Compound  Space group  System  lab value  Method  Remark  Result
TiMoPt<sub>2</sub>Ni<sub>2</sub>  C2/m  (001) biaxial strain, ε = -1%  -  DFT-PBE  -  mean atomic volume 13.9 Å3/atom
ferroelectric lithium tantalate  R3c  -  band gap = 4.8 eV (powder, UV-vis diffuse reflectance)  PBE0@PBE  -  calculated band gap 6.34 eV
FeRhAl<sub>2</sub>  Fm-3m  -  -  DFT-r2SCAN  -  Poisson's ratio from the Hill-averaged bulk and shear moduli 0.240; longitudinal sound speed in the polycrystalline material 7.263 km/s; polycrystalline shear wave velocity 4.250 km/s; Debye characteristic temperature from elastic data 606.2 K
SnPtS2Se2  P2/m  -  -  PBE+D3(BJ)  -  lattice constant a 5.420 Å; b lattice parameter 3.734 Å; unit-cell parameter c 6.404 Å; density 6.866 g cm⁻³; average nearest-neighbor distance 2.478 Å; conventional-cell β 91.10 °
α-cristobalite germania  P4<sub>1</sub>2<sub>1</sub>2  (001) biaxial strain, ε = -1.2%  -  PET-OMat-S (machine-learned potential)  -  energy difference ΔE with respect to the unstrained lattice 0.612 meV per atom; direction-averaged in-plane stress σ<sub>ip</sub> (positive for tension) -0.521 GPa
rock salt titanium mononitride  -  -  shear modulus = 176.2 GPa, Young's modulus = 350 GPa, C11 = 625 GPa (cubic), C12 = 165 GPa (cubic)  DFT-PBE  -  N(E) within ~0.2 eV of E<sub>F</sub> 0.423 states/eV per atom; Fermi velocity averaged over the Fermi surface 7.047 10⁵ m/s; shear modulus (VRH average) 185.7 GPa; isotropic Young's modulus in the Voigt–Reuss–Hill (VRH) scheme 455.9 GPa; C11 579.0 GPa; C12 128.6 GPa
ZrTiO4  Cmmm  -  ZrTiO4 (alloy, Pbcn): band gap = 3.65 eV (diffuse reflectance at room temperature)  r²SCANh  -  calculated band gap 3.34 eV
BeAl2CSi  P3m1  at 3 GPa  -  LAK  -  mean atomic volume 14.3 Å3/atom
silver chromium diselenide (AgCrSe<sub>2</sub>)  R3m  -  saturation moment per atom = 0.7 μB (hexagonal delafossite-type, polar R3m, single crystal, in a saturating field, pulsed-field magnetization)  PBE+rVV10L+U  -  net spin moment 0.75 μB per atom
Ba<sub>2</sub>SnTiO<sub>6</sub>  P4/mmm  +1% uniaxial strain parallel to [100]  -  DFT-PBE  -  mean atomic volume 14.2 Å3/atom
dibarium silicide (Ba<sub>2</sub>Si)  Fm-3m  (001) biaxial strain, ε = +0.75%  -  rSCAN  -  mean atomic volume 43.7 Å3/atom
Zn<sub>3</sub>SSe<sub>2</sub>  I-4m2  -2% uniaxial strain parallel to [001]  -  MACE-MPA-0 (machine-learned potential)  -  mean atomic volume 22.4 Å3/atom
ScGaAl2N4  P4mm  -  -  PET-OMat-S (machine-learned potential)  without LO-TO splitting  ω<sub>max</sub>(Γ) 729 cm-1
LaNi<sub>3</sub>B<sub>4</sub>O<sub>12</sub>  R32  -  -  DFT-PBEsol  doubtful  calculated band gap 0.00 eV
SnCrTe3  -  sheet  -  PW91  -  net spin moment 0.60 μB per atom
NiCu<sub>3</sub>  Pm-3m  -  -  DFT-PBE  -  density 8.881 g cm⁻³; average nearest-neighbor distance 2.545 Å; lattice constant a 3.599 Å; ⟨d⟩ from the Ni site to its 12 NNs 2.545 Å
bismuth(III) sulfide (Bi<sub>2</sub>S<sub>3</sub>)  -  nanosheet, +6% uniaxial strain along the shortest lattice vector  -  DFT-PBEsol  doubtful  harmonic average of the effective mass of holes over crystal directions 0.699 mₑ
Ge<sub>2</sub>SiN<sub>4</sub>  Pm  -  -  DFT-PBEsol  doubtful  harmonic average of the effective mass of holes over crystal directions 5.188 mₑ
MgZn4O5  R3m  at 20 GPa  -  DFT-PBEsol  -  lattice constant a 3.113 Å; unit-cell parameter c 37.88 Å; density 5.733 g cm⁻³; average nearest-neighbor distance 1.900 Å; shortest Mg nearest-neighbour distance 1.887 Å; maximum distance from Mg to its first-shell neighbors 1.895 Å
InAlPSb  Pmm2  (001) biaxial strain, ε = -1%  -  PET-OMat-S (machine-learned potential)  without LO-TO splitting  ω<sub>max</sub>(Γ) 361 cm-1
PtNi<sub>3</sub>Si<sub>4</sub>  Pm  +1.5% uniaxial strain parallel to [010]  -  DFT-PBE  -  N(E) within ~0.2 eV of E<sub>F</sub> 0.289 states/eV per atom; energy difference ΔE with respect to the unstrained lattice 1.100 meV per atom; σ<sub>uniaxial</sub> (tensile > 0) 1.861 GPa
InVSe<sub>4</sub>  Pmn2<sub>1</sub>  (001) biaxial strain, ε = +0.8%  -  PBE+D3(BJ)  -  lattice constant a 3.493 Å; b lattice parameter 6.792 Å; unit-cell parameter c 11.21 Å; density 6.015 g cm⁻³; average nearest-neighbor distance 2.517 Å; shortest V nearest-neighbour distance 2.408 Å
CoPd<sub>2</sub>Si<sub>6</sub>  P-3m1  -  -  DFT-PBEsol  -  mean atomic volume 14.6 Å3/atom
sodium chromite (NaCrO<sub>2</sub>)  C2/m  -  -  mBJ  -  net spin moment 0.00 μB per atom